First-principles data

| formula | symmetry | case | measured | functional | remark | result |
|---|---|---|---|---|---|---|
| KO3Cl phase II | - | - | - | DFT-r2SCAN | - | maximum phonon frequency at Γ (simulation cell) 970.9 cm^-1 |
| Mo(001) slab | Im-3m | film thickness 6.3 Å | - | DFT-PBEsol | - | average DOS within approximately ±0.2 eV of the Fermi level 1.327 states/eV per atom |
| HfSnS2Se2 | P2/m | sheet, 2L | - | rev-vdW-DF2 | - | average DOS within approximately ±0.2 eV of the Fermi level 0.221 states/eV per atom |
| magnesium nickel fluoride (Mg3NiF8) | P2/m | - | - | DFT-PBE | - | ΔH_f -3.01 eV atom⁻¹ |
| Zr4CN3(010) slab | C2/m | film thickness 4.9 Å | - | DFT-r2SCAN | - | electron work function 2.91 eV |
| orthorhombic tridymite (SiO2) | C2221 | - | SiO2 (P42/mnm): optical gap 8.75 eV (single crystal, 290 K, optical absorption threshold) | HSEsol | - | calculated E_g^dir 7.328 eV |
| 2H-WTe2 | - | point defect Se(Te), on 1 of 16 sublattice sites | - | rev-vdW-DF2 | - | a 3.520 Å; c 14.09 Å; mean distance between the dopant and its 3 nearest neighbours 2.563 Å; change in average atomic volume -1.052 % |
| In2GaAlSb3As | Pm | - | - | PET-OMAD-S (machine-learned potential) | - | polycrystalline shear modulus in the Voigt-Reuss-Hill approximation 22.99 GPa; VRH-averaged elastic modulus E 59.39 GPa; maximum phonon frequency at Γ (simulation cell) 309.9 cm^-1; enthalpy of mixing ΔH_mix from the R3m end members In2GaAlAs4 and In2GaAlSb4 11.89 meV atom⁻¹ |
| hafnium titanium oxide (HfTi3O8) | Immm | - | - | DFT-PBE | - | mean atomic volume 11.2 Å³ per atom |
| indium gallium oxide (In3GaO6) | R3 | point defect V(In) (q = 0) (site 1 of 3), pure-element reservoirs, 40-atom supercell | - | MACE-MPA-0 (machine-learned potential) | - | defect formation energy 7.12 eV |
| Ca2N | R-3m | - | volume 24.02 Å³/atom (298 K, diffraction) | PET-OMat-S (machine-learned potential) | - | mean atomic volume 23.8 Å³ per atom |
| rock-salt HfN | - | point defect C(N), on 1 of 16 sublattice sites | - | DFT-PBEsol | - | a 4.514 Å; mean distance between the dopant and its 6 nearest neighbours 2.242 Å; change in average atomic volume 0.473 % |
| Ge2SSe | Pmc21 | sheet, 1 layer | - | DFT (LDA) | - | cleaving energy 0.47 J m-2 |
| GeBi2Te4 | R3m | sheet, 1 ML | - | PET-OMAD-S (machine-learned potential) | doubtful: it includes the strain energy of another functional's geometry | ΔH_f -0.15 eV atom⁻¹ |
| palladium nickel boride (PdNiB) | Pmn21 | (100) facet, film thickness 7.7 Å | - | DFT (LDA) | - | electron work function 5.33 eV |
| cesium iodide (CsI3) | Pnma | point defect Ba(Cs), dopant: Ba, 25% | - | DFT-PBE | - | total spin magnetic moment of the cell 1 μB; maximum local spin moment 0.261 μB |